Simulation summary

| compound | symmetry | case | functional | remark | result | experiment |
|---|---|---|---|---|---|---|
| HfVSe₃Te | Pm | spins ferromagnetic | MVS | - | net spin moment 0.20 Bohr magnetons per atom | - |
| CoCuO₄ | I4₁md | at 4 GPa | LDA | - | density of states within about 0.4 eV of the Fermi energy 0.766 states/eV per atom; spin polarisation near the Fermi level -10.13 %; maximum spin magnetic moment on a single atom 0.860 μB | - |
| BaPdSn₂ | Cmcm | - | r2SCAN | - | mean atomic volume 28.1 Å3/atom | - |
| CeAs₅ | P2₁/m | - | PBEsol | - | density of states within about 0.4 eV of the Fermi energy 1.593 states/eV per atom; spin polarisation near the Fermi level 37.70 %; maximum spin magnetic moment on a single atom 0.439 μB | - |
| Ru₄Fe₂NiAl₇ | C2/m | - | r2SCAN | - | density of states within about 0.4 eV of the Fermi energy 0.418 states/eV per atom; spin polarisation near the Fermi level -48.30 %; maximum spin magnetic moment on a single atom 1.936 μB | - |
| AlYCu2 | Fm-3m | - | PBEsol | without LO-TO splitting | ω_max(Γ) 242 cm^-1 | - |
| C₁₈H₁₀Te₄ | P-1 | at 4.5 GPa | r²SCAN+D3(BJ) | without LO-TO splitting | ω_max(Γ) 3271 cm^-1 | - |
| Zr₅SSe₉ | P3m1 | - | TASK | - | calculated band gap 1.07 eV | - |
| AgCu₃ | C2/m | +1.2% biaxial strain in the (001) plane | PBEsol | - | density of states within about 0.2 eV of the Fermi energy 0.305 states/eV per atom; average Fermi velocity 9.949 10⁵ m/s; ΔE vs. the undeformed cell 1.251 meV atom⁻¹; average in-plane stress (tensile positive) 1.333 GPa | - |
| Mg₄SSe₂Te | Ama2 | - | PBEsol | - | ΔHf -1.14 eV atom⁻¹ | - |
| Al3As2Se | P-3m1 | - | MS-B86bl | - | calculated band gap 0.00 eV | - |
| B₄NP₂As | P3m1 | - | HSE06 | - | ΔHf -0.14 eV atom⁻¹ | - |
| Sr₃AlO₄F | I4/mcm | - | PBEsol | doubtful | harmonic mean of the directional hole effective masses 1.867 mₑ | - |
| Fe₃Cu₄ | R3 | +1.5% biaxial strain in the (10-10) plane | PET-OMat-S (machine-learned potential) | - | mean atomic volume 12.0 Å3/atom | - |
| Ta₃NbW₂Co₂ | Pmm2 | - | optB88-vdW | doubtful: it includes the strain energy of another functional's geometry | ΔHf -0.08 eV atom⁻¹ | - |
| In₅P₂Bi₂Sb | C2 | -0.75% biaxial strain in the (001) plane | PBEsol | - | mean atomic volume 31.2 Å3/atom | - |
| Cu | Fm-3m | - | EAM (force field) | - | polycrystalline longitudinal sound velocity 4.735 km s⁻¹; transverse elastic wave velocity in the polycrystal 2.273 km s⁻¹; Debye characteristic temperature from elastic data 334.1 K | longitudinal speed of sound = 4.6 km/s (commercially pure copper M2), transverse speed of sound = 2320 m/s (A1 (fcc)), Debye temperature = 315 K (fcc) |
| Mn2Rh3Ge | P-3m1 | at 9 GPa | r2SCAN | - | density of states within about 0.2 eV of the Fermi energy 0.232 states/eV per atom; spin polarisation near the Fermi level 68.88 %; maximum spin magnetic moment on a single atom 3.869 μB; orbital moment of the most magnetic element 0.015 μB | - |
| Mg₂Hg₃ZnS₆ | P3m1 | - | AM05 | - | conduction-band effective mass 0.11 mₑ | - |
| Cu3Au-type Pt₃Sn | - | -1% uniaxial strain along [111] | HSE12s | - | calculated band gap 0.00 eV | - |
| calcium thioaluminate | I422 | - | PBEsol | - | lowest q = 0 optical phonon frequency ν_opt (minus sign if imaginary) 74.10 cm^-1; direction-averaged optical dielectric constant 5.277; polarization-averaged long-wavelength refractive index 2.297; Δn (ne − no) 0.131 | - |
| In₃Ga₂AlP₆ | Pm | - | r2SCAN | - | conduction-band effective mass 0.13 mₑ | - |
| Hf₂Ni₂AlAs | I-42d | -1% uniaxial strain along [001] | r2SCAN | - | harmonic mean of the directional hole effective masses 0.593 mₑ; ΔE vs. the undeformed cell 1.114 meV atom⁻¹; uniaxial stress (+ tensile, − compressive) -2.155 GPa | - |
| manganese fluorotitanate | P-1 | -2% biaxial strain in the (010) plane | BLYP | - | net spin moment 0.00 Bohr magnetons per atom | - |
| lutetium monobismuthide | Pm-3m | - | PBEsol | doubtful | average Fermi velocity 4.564 10⁵ m/s | - |
| SbI3 | C2/m | on the lattice of RuI3 | r²SCAN+rVV10 | - | compression modulus 54 GPa | - |
| Sr₆AlInO₂ | Fm-3m | -0.75% biaxial strain in the (001) plane | r2SCAN | - | mean atomic volume 27.8 Å3/atom | - |
| BaAgCrTe3 | P21/m | spins ferromagnetic | PBEsol | - | ΔHf -0.65 eV atom⁻¹ | - |
| molybdenum | I4/mmm | - | HSE06 | - | mean atomic volume 15.7 Å3/atom | Mo (Im-3m): volume = 15.57 Å³/atom (diffraction) |
| C20H10N4O2 | P-1 | - | r²SCAN+rVV10 | - | mean atomic volume 9.7 Å3/atom | volume = 10.30 Å³/atom (296 K, diffraction) |
| Mn₂Fe₂PtNi₃ | I4mm | - | PET-OMat-S (machine-learned potential) | - | compression modulus 138 GPa | - |
| Hf₂NbSi₂Ge | Cmmm | - | HSE06 | - | ΔHf -0.43 eV atom⁻¹ | - |